Computed values

r2SCAN run on orthorhombic antiperovskite Ba3SiO (001) surface, d_slab = 7.4 Å finished: calculated band gap E_g = 0.3 eV; vs experiment: bulk Ba3SiO (orthorhombic inverse perovskite, Pnma): band gap 0.62 eV (ceramic, 300 K, diffuse reflectance)
HSE03 run on HfCo4Ge6 (001) surface [I-42m], d_slab = 12.8 Å finished: calculated band gap E_g = 0.0 eV
r2SCAN+D3(BJ) run on In3SeF7 [P3m1], two-dimensional structure, 2-layer stack finished: calculated band gap E_g = 3.2 eV
PBEsol run on Ca3La2 [R-3m] finished: calculated band gap E_g = 0.0 eV
r2SCAN run on MoAl, film, in (100) orientation,, slab thickness of about 8 Å finished: calculated band gap E_g = 0.0 eV
r2SCAN run on Ni2Ge3O8 [C2/m], (100) surface, 9.4 Å film finished: calculated band gap E_g = 1.9 eV
HSE06 run on Pd4As (101) surface [P-42_1c], d_slab = 7.6 Å finished: calculated band gap E_g = 0.0 eV
HSE06 run on ScFeSi [I4/mmm], (100) surface, 3.8 Å film finished: calculated band gap E_g = 0.0 eV